Formula & Space group & System & Method & Remark & Result & measured \\
\hline
In2AlSb3 & P3m1 & +1% uniaxial strain along [11-20] & PBE & - & volume 35 Å³/atom & - \\
L12 Ni3Pt & - & - & MACE-MPA-0 (machine-learned potential) & - & bulk modulus 213 GPa & - \\
Al1 In1 N3 Sc1 & #156 & - & LDA & - & lattice constant a 3.099 Å; lattice constant c 7.553 Å; density 6.048 g/cm³; mean distance to the nearest neighbour 2.155 Å; shortest distance from In to its first shell of neighbours 2.255 Å; longest distance from In to its first shell of neighbours 2.291 Å & - \\
Ca1 Ge1 Li2 O4 & #121 & -0.5% biaxial strain parallel to (001) & rigid-ion Morse (force field) & - & volume 11 Å³/atom & unstrained Ca1 Ge1 Li2 O4 (I-42m): volume 10.89 Å³/atom (diffraction) \\
ordered HgSe0.25Te0.75 & #160 & -4.5% biaxial strain parallel to (0001) & r2SCAN+D4 & - & volume 32 Å³/atom & - \\
Be1 Co2 O3 & #44 & -3% biaxial strain parallel to (001) & WC & - & largest spin moment on one atom 2.039 μB & - \\
Cu2Zn3O5 & R3m & - & SevenNet-l3i5 (machine-learned potential) & - & bulk modulus 127 GPa & - \\
Hf1 Mo1 Si1 & #62 & [010]–[001] shear strain: +6.75% & PET-MAD-S 1.6 (machine-learned potential) & - & energy relative to the unstrained cell 29.65 meV/atom; shear stress 8.568 GPa & - \\
Ge1 Se6 Sn2 & #162 & under an applied pressure of 4.5 GPa & LDA & without LO-TO splitting & highest zone-center phonon frequency 255 cm-1 & - \\
Al3 C4 Nb3 & #156 & - & r²SCAN & - & formation energy 0.0 eV/atom & - \\
MgMn3Se4 & P-4m2 & - & PBE & doubtful: it includes the strain energy of another functional's geometry & formation energy -0.6 eV/atom & - \\
ordered Hf0.25Ti0.75Si & #47 & - & r²SCAN & - & volume 15 Å³/atom & - \\
B1 Ga1 P2 & #115 & ordered, space group Pmm2, 33% unlike pairs & PET-OMat-S (machine-learned potential) & - & energy relative to the P-4m2 order 0.000 meV/atom & - \\
HgZnTe2 & P63mc & - & PBEsol & - & shear modulus (Hill average) 17.02 GPa; Young's modulus (Hill average) 45.30 GPa; elastic constant C11 66.69 GPa; elastic constant C12 35.39 GPa; elastic constant C13 29.17 GPa; elastic constant C33 80.94 GPa & - \\
Al2 Ta1 Ti1 & #123 & - & r²SCAN & - & density of states within about 0.2 eV of the Fermi level 0.553 states/eV per atom; mean Fermi velocity 5.272 10⁵ m/s & - \\
O3 Sn1 Zn1 & #155 & - & SevenNet-l3i5 (machine-learned potential) & without LO-TO splitting & highest zone-center phonon frequency 621 cm-1 & - \\